DFT results

Task: estimate the GGA-PBEsol result for B<sub>2</sub>PSb (space group No. 160) (under biaxial strain of +1% in the (0001) plane) (remark: without LO-TO splitting).
Answer: maximum zone-center phonon frequency (no LO-TO splitting) 756 cm-1

Q: What does r²SCAN give for MgGeN<sub>2</sub> (space group No. 156) (remark: without LO-TO splitting)?
A: The maximum zone-center phonon frequency (no LO-TO splitting) is 844 cm-1.

Task: estimate the PBE+rVV10L result for fluorite-type PtAl<sub>2</sub> (remark: without LO-TO splitting).
Answer: maximum zone-center phonon frequency (no LO-TO splitting) 291 cm-1

Task: estimate the vdW-DF-cx result for Al3PAs2 (space group I-4m2) (remark: without LO-TO splitting).
Answer: maximum zone-center phonon frequency (no LO-TO splitting) 427 cm-1

Q: What does r²SCAN give for TiAgAl<sub>2</sub> (space group No. 123) (remark: without LO-TO splitting)?
A: The maximum zone-center phonon frequency (no LO-TO splitting) is 298 cm-1.

Q: What does GGA-PBE give for rock-salt LiCl (space group Fm-3m) (remark: without LO-TO splitting)?
A: The maximum zone-center phonon frequency (no LO-TO splitting) is 169 cm-1.
As measured, LiCl (Fm-3m) has a highest zone-centre phonon of 201 cm⁻¹ (film, far-infrared transmission).

Q: What does GGA-PBEsol give for NaCl-type CaSe (4 GPa) (remark: without LO-TO splitting)?
A: The maximum zone-center phonon frequency (no LO-TO splitting) is 209 cm-1.
As measured, CaSe (Fm-3m) at ambient pressure has a highest zone-centre phonon of 168 cm⁻¹ (single crystal, infrared reflection).

Task: estimate the GGA-PBEsol result for CdO (space group Fm-3m) (remark: without LO-TO splitting).
Answer: maximum zone-center phonon frequency (no LO-TO splitting) 259 cm-1
Experimentally, it has a highest zone-centre phonon of 262 cm⁻¹ (rocksalt, infrared measurements).